PET-OMat-S (machine-learned potential) predicts that HfCoNiSi₆ (P3m1, no. 156) (P = 2.5 GPa) has a volume of 14.5 Å³/atom. LDA predicts that Rb₂SrSnIBr₅ (Pmmm, no. 47) (P = 1 GPa) has a volume of 37.6 Å³/atom. PBEsol predicts that ScInO3 (R3c) (+0.75% biaxial strain in the (10-10) plane) has a volume of 12.3 Å³/atom. PBE predicts that tin(IV) nitride (P31c, no. 159) has a volume of 17.4 Å³/atom. PBEsol gives pseudocubic cadmium indium selenide ((001) in-plane biaxial strain of -0.5%) a volume of 28.2 Å³/atom. PET-OMat-S+D3(BJ) (machine-learned potential) gives W₂SeTe₃ (P3̄m1, no. 164) (P3̄m1 chemical order, 5% hetero-pairs) a volume of 23.3 Å³/atom. SevenNet-0 (machine-learned potential) predicts that PbCdF4 (R-3m) has a volume of 15.7 Å³/atom. RPBE gives TaW₃ (Fm3̄m, no. 225) a volume of 16.6 Å³/atom. PBE predicts that Ta₃W₂C₅ (I4/mmm, no. 139) ((001) in-plane biaxial strain of -1.6%) has a volume of 10.7 Å³/atom. r²SCAN predicts that sodium antimonide (Pmm2, no. 25) (P = 4 GPa) has a volume of 24.3 Å³/atom. Experiment gives Na3Sb (P63/mmc) at ambient pressure a volume of 29.48 Å³/atom (diffraction). MACE-MPA-0 (machine-learned potential) gives HfSi₄C₃Ge₂ (I4̄m2, no. 119) a volume of 15.1 Å³/atom. rev-vdW-DF2 predicts that CsPbFBr2 (P4/mmm) (-0.75% uniaxial strain along [110]) has a volume of 35.8 Å³/atom.